[DFT (r2SCAN)] cubic Mo [Im-3m, #229]: atomic volume = 16 Å³ per atom; vs experiment: volume = 15.58 Å³/atom (diffraction)
[PET-OMat-S (machine-learned potential)] Al4AsPSb2 [P1]: atomic volume = 26 Å³ per atom
[GFN1-xTB (tight binding)] cubic VN [Fm-3m, #225]: atomic volume = 8 Å³ per atom; vs experiment: volume = 8.77 Å³/atom (diffraction)
[PET-MAD-S 1.6 (machine-learned potential)] trigonal GeSi3 [P3m1, #156]: atomic volume = 21 Å³ per atom